{"formula": "lead vanadium oxide (PbV₂O₆)", "sg": "C2/m, #12", "xc": "DFT (r2SCAN)", "energy of formation [eV per atom]": -2.30, "measured": "PbV2O6 (Pnma): formation enthalpy = -1842 kJ/mol, or -2.121 eV/atom (room-temperature solution calorimetry)"}
{"formula": "intermetallic Ba₃LaAl₈", "sg": "Pmma, #51", "xc": "DFT (r2SCAN)", "remark": "the magnetic order is undecided", "net moment [μB per atom]": 0.07}
{"formula": "tantalum germanide (TaGe₂)", "sg": "P6₂22, #180", "xc": "DFT (r2SCAN)", "shear modulus [GPa]": 117, "Young's modulus [GPa]": 284}
{"formula": "antifluorite Rb₂Se", "xc": "DFT (r2SCAN)", "change of the gap with temperature near 300 K at a fixed lattice, with r2SCAN's phonons [meV/K]": -0.916}
{"formula": "zinc beryllium telluride (Zn₂BeTe₃)", "sg": "Cmc2₁, #36", "xc": "G0W0 with spin-orbit coupling", "calculated band gap [eV]": 2.78}
{"formula": "barium magnesium lead arsenide (BaMgPbAs₂)", "sg": "R-3m, #166", "xc": "rev-vdW-DF2", "calculated excess of a free layer's least direct gap over its band gap [eV]": 0.00, "depth of a free layer's highest filled level below the vacuum's [eV]": 3.95, "step in the vacuum level across a free layer [eV]": 0.00, "calculated excess of a free layer's band gap over the crystal's [eV]": 0.48, "net moment of a free layer [μB per nm²]": 0}
{"formula": "lithium magnesium hafnium nitride (Li₂MgHf₂N₄)", "sg": "Pm, #6", "xc": "DFT (r2SCAN)", "energy of formation [eV per atom]": -1.44}
{"formula": "iron molybdenum oxide (FeMoO₄)", "sg": "P-1, #2", "xc": "r2SCAN+U", "net moment [μB per atom]": 0.00}
{"formula": "CaMgAsI", "sg": "P-3m1, #164", "case": "Li-for-Mg substitution", "xc": "r2SCAN+rVV10, against HSE06's band edges", "defect's acceptor level, above the valence-band top [eV]": 0.38, "defect's deepest level, from the nearer band edge [eV]": 0.38, "peak energy of the acceptor's emission [eV]": 1.76, "defect's classical barrier to capture [eV]": 1.99}
{"formula": "Mg4CdV3F16", "sg": "Imm2", "xc": "r2SCAN+U", "energy of formation [eV per atom]": -3.34}
{"formula": "NiGa2O4", "sg": "P4122", "xc": "DFT (r2SCAN)", "energy of formation [eV per atom]": -1.85}
{"formula": "barium manganese oxide (Ba₃MnO₅)", "sg": "I4/mcm, #140", "case": "(101) surface", "xc": "DFT (r2SCAN)", "remark": "on (101), next to Ba and O", "barrier to splitting adsorbed H2 in r2SCAN [eV]": 0.10, "transition-state energy for splitting H2 in r2SCAN [eV]": -0.05, "energy of H2's fragments side by side in r2SCAN [eV]": -1.19}